DFT results

isotropic Eliashberg theory in r²SCAN gives In3Se2S2 (space group No. 12) a superconducting temperature by isotropic Eliashberg theory in r2SCAN, with any correction for spin-orbit coupling of 2.9 K.

r2SCAN predicts that ordered Hf0.8Zr0.2C (space group No. 87) has a shear modulus of 189 GPa and a Young's modulus of 451 GPa.

HSE06 predicts that Mg3Se2S (space group Cmc21) has a formation energy of -1.47 eV/atom.

HSE06 gives beryllium selenide (BeSe) (space group No. 194) a complexity factor of the holes in HSE06 of 4.3, a hole mass in HSE06, in the lightest direction of 0.16 mₑ, a hole mass in HSE06, in the heaviest direction of 2.68 mₑ, a least vertical distance from the holes' band to the next, near its edge, in HSE06 of 0.35 eV, an assured complexity factor of the holes in HSE06 of 4.3 and an assured density-of-states mass of the holes in HSE06 of 1.14 mₑ.

r2SCAN predicts that MoPd3 (space group No. 59) has a net magnetic moment of 0.00 μB/atom.

HSE06 predicts that BaSrCe2O6 (space group No. 11) has a calculated least direct gap of 4.17 eV.

r2SCAN predicts that the (0001) face of ω-hafnium metal has a surface energy of 2.21 J/m2.

HSE06 with independent particles, at long wavelengths predicts that LaBO3 (space group Pnma) has a long-wave birefringence by independent particles on HSE06's bands of 0.066 and a long-wave refractive index by independent particles on HSE06's bands of 1.81. Measurements on it find a refractive index of 1.8 (powder, at 589 nm, least principal value, grain immersion in white light).

r²SCANh predicts that Bi2(SeO3)2(SeO4) (space group No. 15) has a calculated band gap of 4.94 eV.

r2SCAN predicts that hexagonal Laves phase HfFe2 has a density of 11.06 g/cm³, an energy above competing phases of 12 meV/atom, a cohesive energy of 5.47 eV/atom and a states at Fermi level of 0.52 per eV per atom.

r²SCAN+rVV10 predicts that BaIn2P2 (space group No. 11) has a shear modulus of 30 GPa and a Young's modulus of 73 GPa.

PBEsol+DMFT at 600 K with no U on the anions predicts that MnAlSnO5 (space group No. 58) has a photon energy at which an insulator's absorption reaches 5 per μm by DMFT of 3.5 eV, an absorption coefficient at 633 nm by DMFT of 0.8 per μm, a reflectance at 633 nm by DMFT of 12 %, a gap of the paramagnet in DMFT's optics of 1.8 eV and a solar absorptance of an insulator's 200 nm film by DMFT of 14 %.

DD-r²SCANH with spin-orbit coupling predicts that zircon-type scandium orthoarsenate (space group No. 141) has a calculated band gap of 7.29 eV.

r2SCAN gives Ti3Zn3N (space group No. 227) a density of 6.34 g/cm³, an energy above competing phases of -11 meV/atom, a cohesive energy of 4.13 eV/atom and a states at Fermi level of 0.60 per eV per atom.

r2SCAN predicts that BaCa2O3 (space group P-3m1) has a lattice thermal conductivity in its best direction at 300 K by the Boltzmann equation in r2SCAN of 4.32 W/(m K).

HSE06 predicts that KSnIO6 (space group No. 149) has a net magnetic moment of 0.00 μB/atom.